ordered Hf0.5Zr0.5N in Fdd2 was studied in PBEsol, where its mean atomic volume equals 11.6 Å³ per atom.
HfSSe in Pm (-1.5% biaxial strain in the (001) plane) was studied in MACE-MPA-0+D3(BJ) (machine-learned potential), where its mean atomic volume equals 22.1 Å³ per atom.
Hf3W3C5 in Cm (+1% biaxial strain in the (001) plane) was studied in PET-OMat-S (machine-learned potential), where its mean atomic volume equals 12.4 Å³ per atom.
CdSnAs2 in R-3m was studied in PET-OMat-S (machine-learned potential), where its mean atomic volume equals 23.5 Å³ per atom.
Within PBEsol, Ni6AuCu2Sn3 in P-3m1 (biaxially strained by +1% in the (0001) plane) is found to have a mean atomic volume of 13.5 Å³ per atom.
TaTi3Se8 in P-3m1 (biaxially strained by +3.6% in the (0001) plane) was studied in PBE+D3(BJ), where its mean atomic volume equals 21.7 Å³ per atom.
Rb3CuO2 in R-3c was studied in PBE, where its mean atomic volume equals 24.5 Å³ per atom. Experimentally, Rb3CuO2 (P21/c) has a volume of 23.79 Å³/atom (diffraction).
Within PET-MAD-S 1.6 (machine-learned potential), A15 V3Pd in Pm-3n is found to have a mean atomic volume of 13.6 Å³ per atom. As measured, it has a volume of 13.96 Å³/atom (diffraction).
ordered Cd0.75Zn0.25Se0.5Te0.5 in Cm (uniaxial strain ε = -1% along [001]) was studied in LDA, where its mean atomic volume equals 28.7 Å³ per atom.
Within PET-OMat-S (machine-learned potential), Sc5Ru3 in P6_3/mcm is found to have a mean atomic volume of 19.0 Å³ per atom.
Sr2TiSnO6 in P4/mmm was studied in PBE, where its mean atomic volume equals 13.0 Å³ per atom.
ordered Zr0.5Ti0.5Ge0.5Si1.5 in C2 was studied in PET-MAD-S 1.6 (machine-learned potential), where its mean atomic volume equals 15.8 Å³ per atom.
Lu2Ru2GeSi in Pmn21 was studied in PET-OMAD-S (machine-learned potential), where its mean atomic volume equals 17.1 Å³ per atom.
Within PBEsol, MgGe2O5 in P-1 is found to have a mean atomic volume of 10.2 Å³ per atom.
Ga3AlP3Sb in Pmm2 was studied in PET-MAD-S 1.6 (machine-learned potential), where its mean atomic volume equals 22.3 Å³ per atom.
Within rigid-ion Morse (force field), SnGe2O6 in C222 is found to have a mean atomic volume of 19.2 Å³ per atom.